Simulation summary

MnFe2Si in #225 (+1.6% biaxial strain in the (110) plane, other dimensions held) was studied in HSE (remark: doubtful), where its energy relative to the unstrained cell equals -83.91 meV/atom and its mean in-plane stress, positive in tension equals -4.436 GPa. Within LDA, Cd4ZnS4Se in #160 is found to have a mean electron effective mass of 0.09 m_e. Within rSCAN, Al2In2AsSb3 in #5 (remark: doubtful: it includes the strain energy of another functional's geometry) is found to have an energy of mixing from In4AsSb3 and Al4AsSb3 in the I-42m structure of 0.667 meV/atom. MgCuAl in #107 (on the lattice of MgZnAl) was studied in GGA-PBEsol, where its theoretical band gap equals 0.00 eV. Within GGA-PBEsol, RaMgPH in #156 (+1% biaxial strain in the (0001) plane) is found to have a volume of 22.0 Å³/atom. Within r²SCAN, ordered Mg0.5Zn0.5S in #33 is found to have a theoretical smallest direct gap of 3.490 eV. MgAuGa in F-43m was studied in GGA-PBEsol, where its lowest optical phonon at the zone centre (negative if imaginary) equals 137.9 cm⁻¹. CaMgAgY in F-43m (+3.6% uniaxial strain along [110]) was studied in MS2, where its density of states within about 0.2 eV of the Fermi level equals 0.782 states/eV per atom and its mean Fermi velocity equals 4.218 10⁵ m/s. titanium monoaluminide (TiAl) in #227 was studied in GGA-PBEsol (remark: without LO-TO splitting), where its highest zone-center phonon frequency equals 300 cm-1. Within r²SCAN, Sr3Be3Sb2AsH3 in R3 is found to have a mean electron effective mass of 0.49 m_e. zirconium monocarbide (ZrC) in #191 was studied in r²SCAN, where its volume equals 13.7 Å³/atom. Experimentally, ZrC (Fm-3m) has a volume of 12.98 Å³/atom (298 K, diffraction). Within BLYP+SOC, NaCoF6 in #148 is found to have a net magnetic moment of 0.25 μB/atom. CuZnSb in Cmcm was studied in HISS+SOC, where its theoretical band gap equals 0.00 eV. Within GGA-PBEsol, GeSi8C in #160 (on the lattice of SnSi8C) is found to have a density of states within about 0.2 eV of the Fermi level of 0.070 states/eV per atom. BaZrN2 in #122 was studied in r²SCAN, where its formation energy equals -1.50 eV/atom. KMg2Cd2Sb3 in #166 was studied in PET-OMat-S (machine-learned potential), where its bulk modulus equals 26 GPa.